DFT results

Calculations on RbTcF6 (R-3m, no. 166) with r2SCAN yield an average volume per atom of 16.0 Å³/atom.

Calculations on Pd6Ga8Al (R-3) with PBEsol (remark: without LO-TO splitting) yield a highest Γ-point phonon frequency of 317 cm⁻¹.

Calculations on a sheet of U2O4BrCl with HSE06 yield an ionisation energy of 7.52 eV.

Calculations on Au3TaSe4 (P-43m, no. 215) with HSE06 yield an aggregate compressional wave velocity VP of 2.600 km s⁻¹, a transverse sound velocity vt of the polycrystalline aggregate of 1.455 km s⁻¹ and an elastic-constant Debye temperature TD of 157.7 K.

With PBEsol, we obtain for D019 WIr3 (P63/mmc) a D(E) averaged from about 0.4 eV below to about 0.4 eV above EF of 0.563 states/eV per atom.

Calculations on the (111) surface of Cs2ThCl6 (Fm-3m) (18.5 Å film) with HSE06 yield a conduction band minimum below the vacuum level of 1.38 eV.

With PET-MAD-S 1.6 (machine-learned potential), we obtain for zinc-blende CdSe (F-43m, no. 216) an average volume per atom of 28.9 Å³/atom. Experimentally, CdSe (P63mc) has a volume of 28.05 Å³/atom (diffraction).

With PBEsol, we obtain for substitutional zirconium on the niobium site (Zr_Nb) in Nb4Mo5 (I4/mmm, no. 139) (1 in 12) a D(E) averaged from about 0.4 eV below to about 0.4 eV above EF of 0.622 states/eV per atom.

With r2SCAN, we obtain for Mg2Sc3MnS8 (R-3m) a lattice parameter a of 7.494 Å and a c-axis lattice parameter of 18.23 Å.

Calculations on the (100) surface plane of double perovskite Sr2IrCuO6 (10.6 Å film) with PBEsol (remark: not the ground state) yield a D(E) averaged from about 0.2 eV below to about 0.2 eV above EF of 0.364 states/eV per atom, a spin polarisation near the Fermi level of 7.62 % and a maximum local spin moment of 0.896 μ_B.

With rVV10, we obtain for substitutional molybdenum on the tantalum site (Mo_Ta) in TaRuPt2 (P4/mmm, no. 123) (1 in 8) a D(E) averaged from about 0.4 eV below to about 0.4 eV above EF of 0.594 states/eV per atom.

Calculations on the (100) surface of SrScAs (P4/nmm) (10.6 Å film) with MS-B86bl yield a D(E) averaged from about 0.2 eV below to about 0.2 eV above EF of 0.798 states/eV per atom.

Calculations on Ge2Si3 (I-4m2, no. 119) with r2SCAN yield a lattice parameter a of 3.912 Å and a c-axis lattice parameter of 27.64 Å.

Calculations on Co3NiSiGe (Pmn2_1, no. 31) with PBEsol yield an average volume per atom of 10.8 Å³/atom.

With SevenNet-l3i5 (machine-learned potential), we obtain for the (110) surface plane of PdNi4 (I4/m, no. 87) (12.0 Å film) a surface energy σ of 2.35 J m⁻².

Calculations on substitutional magnesium on the manganese site (Mg_Mn) in beta-Mn3Al9Si (1 in 6) with PBEsol+SOC (remark: doubtful: the moment doesn't fit the electron count, so bands are partly filled on this k-mesh) yield a cell spin magnetic moment of 4.583 μ_B, a maximum local spin moment of 1.196 μ_B and a magnitude of the largest atomic orbital magnetic moment of 0.017 μ_B.

Calculations on Zn4Al (C2/m, no. 12) with r2SCAN yield a D(E) averaged from about 0.4 eV below to about 0.4 eV above EF of 0.285 states/eV per atom, a polycrystalline shear modulus in the Voigt-Reuss-Hill approximation of 14.76 GPa, a Hill-averaged Young's modulus of 41.90 GPa, a νH of 0.419, an aggregate compressional wave velocity VP of 4.039 km s⁻¹ and a transverse sound velocity vt of the polycrystalline aggregate of 1.505 km s⁻¹.

Calculations on Zn substituting for Ag in Na2AgCl3 (C2/m) (1 in 5) with HSE06 yield a calculated largest energy gap near the Fermi level of 2.312 eV, a calculated E_LUMO − E_HOMO of 0.950 eV, a cell spin magnetic moment of 1 μ_B and a maximum local spin moment of 0.410 μ_B.

With HSEsol, we obtain for a (010)-oriented film of Au4CuGa (about 11 Å thick ({001} on the underlying tetragonal axes)) a workfunction of 5.03 eV.

Calculations on F substituting for O in K4IrO4 (C2/m) (1 in 16) with r2SCAN (remark: doubtful) yield a cell spin magnetic moment of 11 μ_B.

With HSE06, we obtain for substitutional tin on the aluminum site (Sn_Al) (14-fold site) in CaCu4Al8 (C2/m, no. 12) (1 in 16) a D(E) averaged from about 0.4 eV below to about 0.4 eV above EF of 0.213 states/eV per atom.

With r2SCAN+D3(BJ), we obtain for a free-standing 2D crystal of Mg2Ga2S2Se3 (P-3m1, no. 164) (1 layer) an electron band mass of 0.16 mₑ.

With SevenNet-l3i5 (machine-learned potential), we obtain for Zr4PtIn2Ga (I4/mmm, no. 139) (remark: doubtful: it relaxed to a cell whose proportions differ from the given one's by over 8%) a heat of formation of -0.53 eV per atom.

With HSE06, we obtain for the (010) surface plane of Ta3NbV (C2/m, no. 12) (9.1 Å film) a D(E) averaged from about 0.2 eV below to about 0.2 eV above EF of 1.016 states/eV per atom.